Simulation summary

| Compound | Space group | Case | measured | Method | Remark | Theoretical band gap Eg [eV] |
|---|---|---|---|---|---|---|
| Al4As3Sb | R3m, no. 160 | -1% uniaxial strain along [0001] | - | PBEsol | - | 0.60 |
| Zr3Ta3In2 | I4mm, no. 107 | - | - | r2SCAN | - | 0.00 |
| VZr5C6 | C2/m | - | - | HSE06 | - | 0.00 |
| Yb3InC | Pm-3m, no. 221 | -0.5% uniaxial strain along [111] | - | PBEsol | 4f levels left out | 0.00 |
| BaCu2O3 | Cmmm | -1% biaxial strain in the (001) plane | - | PBEsol+DMFT | - | 1.01 |
| LuScC3N6 | R3, no. 146 | - | - | DD-RSH-CAM | - | 5.77 |
| Al2TaNbO8 | Cm, no. 8 | -3% biaxial strain in the (100) plane, other dimensions held | - | r2SCAN | - | 4.31 |
| C10H4N2S2 | P-1, no. 2 | +1% biaxial strain in the (010) plane | - | r²SCAN+D3(BJ) | - | 1.89 |
| hcp Sc | - | - | band gap 0 eV (a metal, no gap) | HSE06 | - | 0.00 |
| Y5NbZn6 | Immm, no. 71 | - | - | PBEsol | - | 0.00 |
| W2MoCrN4 | P-6m2, no. 187 | - | - | PBEsol | - | 0.00 |
| Cs2NpBr6 | Fm-3m, no. 225 | - | - | HSE06 | not the ground state | 3.26 |
| C4H5BrClN3 | P-1, no. 2 | - | - | HSE06+D3 | - | 3.51 |
| La6BiSbO6 | Cm | - | - | optPBE-vdW | - | 0.65 |
| Sc3In2Al2N7 | R3m, no. 160 | - | - | r²SCANh+SOC | - | 1.99 |
| CrS | P6_3/mmc, no. 194 | - | - | HSEsol | not the ground state | 0.00 |
| NaScRuH6 | F-43m | on the lattice of NaLaRuH6 | - | HSE06 | - | 3.39 |
| La2Cu2Au3 | C2/m, no. 12 | at 1 GPa | - | SG4 | - | 0.00 |
| ScPb2TaO6 | P4/mcc, no. 124 | - | - | DD-r²SCANH | - | 3.49 |
| KBiZr2O6 | R3, no. 146 | - | - | PBEsol | - | 3.32 |
| GaBr2 | C2/m, no. 12 | - | - | HSE06 | - | 3.39 |
| fct FePt | - | +3% shear strain between [110] and [001] | - | PBEsol+DMFT | - | 0.00 |
| AlGa3Sb2As2 | R3m, no. 160 | - | - | PBEsol | - | 0.00 |
| Pd2CoIn | P4/mmm, no. 123 | - | - | PBEsol+DMFT | - | 0.00 |
| Ag4Co | Ibam | - | - | HSE12 | - | 0.00 |
| NiTe2 | P6_3/mmc, no. 194 | - | NiTe2 (P-3m1): band gap 0 eV (a metal, no gap) | HSE12s | - | 0.00 |
| YAg7O12 | Im-3, no. 204 | - | - | HSE06 | - | 0.00 |
| Pb4MgSe3Te2 | R-3m, no. 166 | - | - | PBEsol | - | 0.29 |
| AuBSe2 | I-42d, no. 122 | - | - | AM05 | - | 0.63 |
| RuS4 | C2/c | - | - | r²SCAN+D3(BJ) | - | 0.00 |
| Sc12AlSn3 | P4/mmm | - | - | r2SCAN | - | 0.00 |
| C14H14Cl2N2O4Pt | C2/c | at 4.5 GPa | - | DD-r²SCANH | - | 4.54 |